First-principles data

- orthorhombic Pb₂FeTaO₆ (space group Amm2, no. 38): DFT-HSE06 (remark: not the ground state) computed largest energy gap near the Fermi level 2.208 eV, computed energy gap between occupied and unoccupied states 2.208 eV, largest on-site spin moment 4.124 μ_B [experiment: Pb2FeTaO6 (alloy, R3m): ordered moment 3.08 μB (for Fe, 10 K, neutron powder diffraction)]
- Ti2Cu3Al (space group Cmmm), (100) surface, 6.2 Å film: DFT-r2SCAN electronic density of states near the Fermi level (within about 0.2 eV) 0.659 states/eV per atom, spin polarisation in the vicinity of the Fermi level 23.11 %, largest on-site spin moment 0.828 μ_B
- tetragonal CdZnPb₂As₄ (space group I-4, no. 82): DFT-r2SCAN electronic density of states near the Fermi level (within about 0.4 eV) 0.092 states/eV per atom
- (010) monoclinic Nb₂VSe₄ surface (space group C2/m, no. 12), d_slab = 6.9 Å: DFT (LDA) (remark: not the ground state) E_vac − EF 4.73 eV
- tetragonal TaNb₂Rh₃ (space group P4/mmm, no. 123): DFT-HSE06 electronic density of states near the Fermi level (within about 0.4 eV) 0.651 states/eV per atom
- orthorhombic Hg₃Se₂Te (space group Pmm2, no. 25): DFT-r2SCAN lattice parameter a 4.468 Å, unit cell dimension b 13.41 Å, c 6.298 Å
- (110) cubic MoMnIrSi surface (space group F-43m, no. 216), d_slab = 6.3 Å: PBEsol+DMFT largest lasting magnetic moment of any d shell in the paramagnetic regime 3.483 μ_B, max. d-shell μ_inst 3.663 μ_B
- tetragonal Zr₁₂PdIn₃ (space group P4/mmm, no. 123): WC (remark: doubtful: it includes the strain energy of another functional's geometry) ΔEf -0.26 eV/atom